First-principles data

Task: estimate the r2SCAN result for Na3TbTl4 in I-4m2.
Answer: V/N 26.2 Å³ per atom

Q: What does optB86b-vdW give for SnO in Pca21?
A: The mass density is 5.82 g/cc and the formation energy ΔE_cp relative to the most competing phases is 22 meV per atom.
Experiment gives SnO (tP4, P4/nmm) a density of 6.45 g/cm³.

Task: estimate the PBE result for MnFe2IrSi2 in P-3m1.
Answer: mass density 9.72 g/cc, formation energy ΔE_cp relative to the most competing phases 13 meV per atom, cohesive energy E_c 5.47 eV per atom and D(E_F) 0.34 per eV per atom

Task: estimate the r2SCAN result for Hg2LuNaO4 in P2/c.
Answer: V/N 16.2 Å³ per atom

Q: What does r2SCAN give for PtSSb in P213?
A: The flat-surface solar absorptance is 53 % and the T_vis (daylight, 200 nm thick film) is 0.0 %.

Task: estimate the r2SCAN result for CInNd3 in Pm-3m.
Answer: hyperbolic bandwidth 0.00 eV, chroma C* 4, lightness in CIE L*a*b* colour space 76, a* value 0.00, CIELAB b* -4 and minimum plasma energy over polarizations 1.59 eV

Q: What does r2SCAN give for cadmium metagermanate (CdGeO3) in R-3c?
A: The V/N is 10.3 Å³ per atom.
Experimentally, CdGeO3 (C2/c) has a volume of 13.41 Å³/atom (diffraction).

Q: What does r²SCAN+rVV10 give for Ga2Rh3Y in Imma?
A: The magnetization M is 0.00 μB per atom.

Task: estimate the r2SCAN result for Al2BaSi2 in I4/mmm.
Answer: hyperbolic bandwidth 0.00 eV, chroma C* 5, lightness in CIE L*a*b* colour space 74, a* value 0.00, CIELAB b* -5 and minimum plasma energy over polarizations 2.72 eV

Task: estimate the r2SCAN result for AuCa4Ni in Pmc21.
Answer: median-to-maximum ratio of the plasma frequencies along the three principal axes 0.94, ⟨ε_2^inter⟩ (λ = 800–2500 nm) 32.9, ⟨σ_abs⟩/V over the 700–1350 nm band for a small sphere in H₂O 7.3 μm² per μm³ and ⟨σ_abs⟩/V over the 400–700 nm band for a small sphere in H₂O 41.6 μm² per μm³

Task: estimate the r2SCAN result for AsKP2Zn4 in R3m.
Answer: mass density 4.43 g/cc, formation energy ΔE_cp relative to the most competing phases 15 meV per atom and cohesive energy E_c 2.44 eV per atom

Q: What does DD-r²SCANH with spin-orbit coupling give for double perovskite Br6LiRb2Y?
A: The theoretical energy gap is 6.86 eV.

Task: estimate the r²SCAN+rVV10 result for GaH6KSr in F-43m.
Answer: formation energy per atom -0.31 eV per atom

Task: estimate the r2SCAN result for Be4C4LaSc in P4/mmm.
Answer: formation energy ΔE_cp relative to the most competing phases 78 meV per atom and D(E_F) 0.29 per eV per atom

Task: estimate the HSE06 result for Cl6CsInTe in F-43m.
Answer: theoretical energy gap 3.18 eV

Q: What does r2SCAN give for ThSe2 in P4/n?
A: The static dielectric constant is 25.0.